[DFT-HSE06] calcium titanate-type MgAl2O4, magnesium-site titanium, on 1 of 6 sublattice sites: theoretical widest gap near the Fermi level = 4.280 eV, theoretical gap between filled and empty levels = 2.300 eV, net spin moment of the cell = 2 μB, largest spin moment on one atom = 1.466 μB
[DFT-HSE06] β-Y2Si2O7 (space group C2/m), silicon-site ruthenium, 10% Ru doping: theoretical widest gap near the Fermi level = 3.151 eV, theoretical gap between filled and empty levels = 3.151 eV
[DFT-HSE06] Mo2VSe5Te, Al substituting for Mo (next to 4 Se and 2 Te) in a sheet, 1 in 6 (remark: doubtful: this k-mesh is coarse for a metal): work function = 5.41 eV
[DFT-r2SCAN] YTi2S4I (space group P4/mmm), (101) facet, 12.4 Å thick layer: density of states within about 0.2 eV of the Fermi level = 0.542 states/eV per atom
[DFT-r2SCAN] Zr3Ta2AlC2 (space group P3m1), neutral Zr vacancy (site 2 of 3), 32-atom cell: mean outward shift of the defect site's first shell of neighbours = 0.108 Å, largest shift of a host atom = 0.108 Å
[DFT-HSE06] KAuCl4 (space group P21/c): formation energy = -1.00 eV/atom [measured: formation enthalpy -609 kJ/mol (isoperibol solution calorimetry)]
[DFT-r2SCAN] Ni3GeSi (space group P-6m2): volume = 12.2 Å³/atom
[DFT-HSE06] WRu3Si2 (space group P4/mmm), neutral nitrogen interstitial, pure-element reservoirs, 24-atom supercell (remark: doubtful: it includes the strain energy of another functional's geometry): formation energy = -0.48 eV
[DFT-PBEsol] NbSiC2 (space group Pmn21): lowest optical phonon at the zone centre (negative if imaginary) = 124.9 cm⁻¹
[SOGGA] GdH3 (space group P-3c1), neutral lithium interstitial, periodic cell with 24 atoms: density of states within about 0.4 eV of the Fermi level = 0.251 states/eV per atom, net spin moment of the cell = 41.88 μB, largest spin moment on one atom = 6.785 μB
[optB86b-vdW] CaPdO3 (space group Cmcm), neutral calcium monovacancy, pure-element reservoirs, 30-atom supercell (remark: doubtful: it includes the strain energy of another functional's geometry): formation energy = 8.27 eV
[EAM (force field)] MgTi (space group P4/nmm), (101) surface, 13.7 Å film: surface energy = 0.90 J/m2
[DFT-PBEsol] MgV4S8 (space group F-43m), (001) surface, 14.6 Å film: mean distance to the nearest neighbour = 2.325 Å, distance between the film's outermost nuclei = 12.77 Å, shortest distance between two atoms = 2.203 Å
[DFT (LDA)] Sc3In2Al3N8 (space group P3m1), neutral In vacancy (site 2 of 2), 48-atom cell: net spin moment of the cell = 2.998 μB, largest spin moment on one atom = 0.925 μB
[revTPSS] BeZn4Te5 (space group Cm): volume = 27.1 Å³/atom
[DFT-HSE06] Ti2ZrMoSe8 (space group C2/m), 2D sheet, 2 monolayers: theoretical band gap = 0.00 eV